Calculated properties

DFT-LDA predicts that Li4TeSeO6 (P1) (1 + 1 superlattice) has a volume per atom of 11.3 Å3/atom.

Measurements on Cs2PtC2 (P-3m1) find a volume of 28.71 Å³/atom (diffraction). GGA-PBEsol predicts that Cs2PtC2 (P-3m1, #164) has a volume per atom of 28.2 Å3/atom.

GGA-PBE gives SbAsFeGaO6 (R3) (2 + 2 superlattice) (remark: not the ground state) a volume per atom of 13.6 Å3/atom.

Stillinger-Weber (force field) predicts that HgZnSTe (P3m1) has a volume per atom of 26.6 Å3/atom.

MACE-MPA-0 (machine-learned potential) gives LaHO2 (P21/m, #11) a volume per atom of 13.7 Å3/atom.

Stillinger-Weber (force field) predicts that Cd2ZnS3 (P3m1, #156) has a volume per atom of 23.0 Å3/atom.

r²SCAN gives ZrWSn2Se4S4 (C2/m, #12) (1/1 superlattice) a volume per atom of 25.3 Å3/atom.

GGA-PBEsol gives CdHgZn2Se2Te2 (Pc, #7) (2/2 superlattice) a volume per atom of 28.1 Å3/atom.

GGA-PBE gives BiRuO3 (R3c, #161) a volume per atom of 12.3 Å3/atom.

MACE-MPA-0 (machine-learned potential) gives Cd2SeSO8 (C2/m) (2 + 2 superlattice) a volume per atom of 14.6 Å3/atom.

Measurements on TiB2 (P6/mmm) find a volume of 8.59 Å³/atom (diffraction). GGA-PBEsol predicts that AlB2-type TiB2 (P6/mmm, #191) has a volume per atom of 8.4 Å3/atom.

PET-OMat-S+D3(BJ) (machine-learned potential) gives Li2TaNbO6 (R3) (2 + 2 superlattice) a volume per atom of 10.6 Å3/atom.

SevenNet-0 (machine-learned potential) gives CrMoN2 (P3m1, #156) (4/4 superlattice) a volume per atom of 9.3 Å3/atom.

PET-OMat-S (machine-learned potential) gives hexagonal Na3Bi (P63/mmc) a volume per atom of 31.9 Å3/atom.

When AlAs (F-43m) is measured, the volume is 22.67 Å³/atom (diffraction). MACE-MPA-0+D3(BJ) (machine-learned potential) gives wurtzite AlAs (P63mc) a volume per atom of 22.9 Å3/atom.

GGA-PBE gives SnGeSeS (Pm, #6) (3/3 superlattice) a volume per atom of 24.5 Å3/atom.

EAM (force field) gives CoNiCu2 (P4mm, #99) a volume per atom of 11.4 Å3/atom.

PET-OMat-S (machine-learned potential) gives MnPtTeSe (Pmma, #51) (1/1 superlattice) (remark: not the ground state; doubtful: it relaxed to a cell whose proportions differ from the given one's by over 8%) a volume per atom of 21.7 Å3/atom.

Experimentally, FeSO4 (Pnma) has a volume of 11.81 Å³/atom (293 K, diffraction). PBE+U predicts that alpha-FeSO4 (Cmcm, #63) has a volume per atom of 11.8 Å3/atom.

When MoNi3 (Pmmn) is measured, the volume is 11.90 Å³/atom (diffraction). PET-OMat-S (machine-learned potential) predicts that D0a MoNi3 has a volume per atom of 11.8 Å3/atom.

GGA-PBEsol predicts that PdNiSi2 (Pmn21, #31) has a volume per atom of 13.3 Å3/atom.

GGA-PBE predicts that PdPtNi2Zn4 (Pmmm) (2 + 2 superlattice) has a volume per atom of 13.3 Å3/atom.

GGA-PBEsol gives NiC (Cmcm, #63) a volume per atom of 8.0 Å3/atom.

PET-OMat-S (machine-learned potential) predicts that HfNbCN (R3m, #160) has a volume per atom of 11.7 Å3/atom.

In experiments on BaSnO3 (Pm-3m), the volume is 13.87 Å³/atom (diffraction). MACE-MPA-0 (machine-learned potential) predicts that cubic perovskite BaSnO3 has a volume per atom of 14.6 Å3/atom.

In the lab, AgInSe2 (I-42d) shows a volume of 27.27 Å³/atom (diffraction). GGA-PBEsol gives chalcopyrite AgInSe2 a volume per atom of 27.3 Å3/atom.

SevenNet-0 (machine-learned potential) predicts that Fe2CuPtNi4 (P2/m, #10) (2/2 superlattice) has a volume per atom of 11.8 Å3/atom.

AM05 predicts that AgAuO (Cmme, #67) (remark: doubtful: it relaxed to a cell whose proportions differ from the given one's by over 8%) has a volume per atom of 16.9 Å3/atom.

SevenNet-l3i5 (machine-learned potential) predicts that NaLiTi4O6 (P-3m1, #164) (2/2 superlattice) has a volume per atom of 9.9 Å3/atom.

optB88-vdW gives Pd2Cu2InSnBi2 (P3m1) (2 + 2 superlattice) a volume per atom of 22.1 Å3/atom.

GGA-PBEsol gives HfTiTa2Nb2C6 (P3m1) (1 + 1 superlattice) a volume per atom of 11.0 Å3/atom.

r²SCAN predicts that HfTiTaNbN4 (P2/m) (1 + 1 superlattice) has a volume per atom of 10.6 Å3/atom.